We ran PET-OMAD-S (machine-learned potential) on AlSc2N3 (I4/mmm) and found that its heat of formation is -1.75 eV per atom.
We ran PBE+D3(BJ) on ZnS (P4_2/mnm) (remark: doubtful: it includes the strain energy of another functional's geometry) and found that its heat of formation is -0.83 eV per atom. In the lab, ZnS (zincblende, F-43m) shows a formation enthalpy of -206 kJ/mol, or -1.068 eV/atom (298.15 K).
When LaAlH6 (R-3m) is calculated with PET-OMAD-S (machine-learned potential), the heat of formation is -0.20 eV per atom.
We ran rev-vdW-DF2 on CoMnV2 (P4/mmm) (remark: doubtful: it includes the strain energy of another functional's geometry) and found that its heat of formation is -0.20 eV per atom.
When Ga3InZn2Te8 (C2) is calculated with PET-MAD-S 1.6 (machine-learned potential), the heat of formation is -0.50 eV per atom.
When TiZr2GeO8 (Pmmm) is calculated with MACE-MPA-0 (machine-learned potential), the heat of formation is -2.93 eV per atom.
We ran GGA-PBE on VTaN2 (Amm2) and found that its heat of formation is -1.13 eV per atom.
We ran AM05 on Ga3InAl2As4N2 (Cm) (remark: doubtful: it includes the strain energy of another functional's geometry) and found that its heat of formation is -0.38 eV per atom.
When NaLiGeTeO6 (R3) is calculated with rSCAN (remark: doubtful: it includes the strain energy of another functional's geometry), the heat of formation is -1.74 eV per atom.
When a two-dimensional (2D) nanosheet of GaBiS3 is calculated with RPBE (remark: doubtful: it includes the strain energy of another functional's geometry), the heat of formation is -0.32 eV per atom.
We ran PET-OMat-S (machine-learned potential) on Cu4Pt (R-3m) and found that its heat of formation is -0.05 eV per atom.
We ran PW91 on ScAlBr5Cl (P1) (remark: doubtful: it includes the strain energy of another functional's geometry) and found that its heat of formation is -1.49 eV per atom.
We ran rSCAN on SrBa2Cl6 (P-62m) (remark: doubtful: it includes the strain energy of another functional's geometry) and found that its heat of formation is -2.88 eV per atom.
We ran GGA-PBE on Mg6As2BiSb (Fmm2) and found that its heat of formation is -0.41 eV per atom.
We ran GGA-PBE on Hf5CN4 (R-3m) (remark: doubtful: it includes the strain energy of another functional's geometry) and found that its heat of formation is -1.59 eV per atom.
When GaAlNAs (R3m) is calculated with PW91 (remark: doubtful: it includes the strain energy of another functional's geometry), the heat of formation is -0.31 eV per atom.
When CdRb2ICl3 (Immm) is calculated with PET-MAD-S 1.6 (machine-learned potential), the heat of formation is -1.73 eV per atom.
When beta-AlGaO3 (C2/m) is calculated with SevenNet-l3i5 (machine-learned potential), the heat of formation is -2.44 eV per atom.
When In3GaTe2SeS (Cm) is calculated with r²SCAN+D3(BJ), the heat of formation is -0.54 eV per atom.
When a two-dimensional (2D) nanosheet of MoTaSe4 (Cm) (1 layer) is calculated with GGA-PBEsol (remark: doubtful: it includes the strain energy of another functional's geometry), the heat of formation is -0.74 eV per atom.
When BAlIn2Sb2As2 (Amm2) is calculated with GGA-PBEsol, the heat of formation is 0.11 eV per atom.
When chalcopyrite TlCuSe2 is calculated with PBE+D3(BJ) (remark: doubtful: it includes the strain energy of another functional's geometry), the heat of formation is -0.18 eV per atom. Measurements on it find a formation enthalpy of -98 kJ/mol (at 298 K, by electromotive force measurements).
We ran AM05 on AlScO3 (C2/m) and found that its heat of formation is -3.27 eV per atom.
When BiSbSe3 (R3m) is calculated with MACE-MPA-0 (machine-learned potential) (remark: doubtful: it includes the strain energy of another functional's geometry), the heat of formation is -0.32 eV per atom.